According to r2SCAN+D3(BJ), Janus SnSSe [P3m1] (remark: doubtful: it includes the strain energy of another functional's geometry) has an enthalpy of formation of -0.51 eV/atom.

At the DFT-PBEsol level, Sn3Si3C4Ge2 [Cm] shows an enthalpy of formation of 0.45 eV/atom.

At the DFT-r2SCAN level, AgSrAs [P42/mmc] (remark: doubtful: it includes the strain energy of another functional's geometry) shows an enthalpy of formation of -0.69 eV/atom.

According to SevenNet-0 (machine-learned potential), MgH<sub>4</sub>As<sub>2</sub>O<sub>8</sub> [No. 2] has an enthalpy of formation of -1.38 eV/atom.

In the lab, ZrO2 (α, P21/c) shows a formation enthalpy of -1097.5 kJ/mol (298 K). According to DFT-PBEsol, c-ZrO<sub>2</sub> has an enthalpy of formation of -3.52 eV/atom.

At the DFT-PBE level, FeBi [No. 63] (remark: not the ground state) shows an enthalpy of formation of 0.39 eV/atom.

At the r2SCAN+rVV10 level, Pt5PdGe2Si [Amm2] (remark: doubtful: it includes the strain energy of another functional's geometry) shows an enthalpy of formation of -0.53 eV/atom.

In experiments on ZnGeAs2 (I-42d), the formation enthalpy is -73.2 kJ/mol. According to DFT-PBE, ZnGeAs<sub>2</sub> [No. 115] has an enthalpy of formation of -0.14 eV/atom.

According to SevenNet-0 (machine-learned potential), KScTi2O6 [Pmm2] has an enthalpy of formation of -3.00 eV/atom.

At the LAK level, ordered LuTa<sub>0.5</sub>Nb<sub>0.5</sub>O<sub>4</sub> [No. 5] (remark: doubtful: it includes the strain energy of another functional's geometry) shows an enthalpy of formation of -3.52 eV/atom.

According to SCAN, PbK<sub>2</sub>PBr [Cmmm] has an enthalpy of formation of -0.71 eV/atom.

Experimentally, GeSe (Pnma) has a formation enthalpy of -50.3 kJ/mol (298.15 K, fluorine combustion calorimetry). At the PET-OMat-S (machine-learned potential) level, rock-salt GeSe [Fm-3m] shows an enthalpy of formation of -0.20 eV/atom.

According to PBE+D3(BJ), ordered InTe<sub>0.25</sub>Se<sub>0.5</sub>S<sub>0.25</sub> [No. 156] has an enthalpy of formation of -0.43 eV/atom.

According to DFT-PBE, GaSbSeTe<sub>2</sub> [No. 44] has an enthalpy of formation of -0.08 eV/atom.

According to DFT-PBE, ordered Mg<sub>0.25</sub>Zn<sub>0.75</sub>O [No. 8] (remark: doubtful: it includes the strain energy of another functional's geometry) has an enthalpy of formation of -1.70 eV/atom.

Measurements on NaMgF3 (Pnma) find a formation enthalpy of -1702 kJ/mol (powder, 298 K, precipitation calorimetry). At the r2SCAN+rVV10 level, post-perovskite NaMgF<sub>3</sub> (started as Cmcm) shows an enthalpy of formation of -3.52 eV/atom.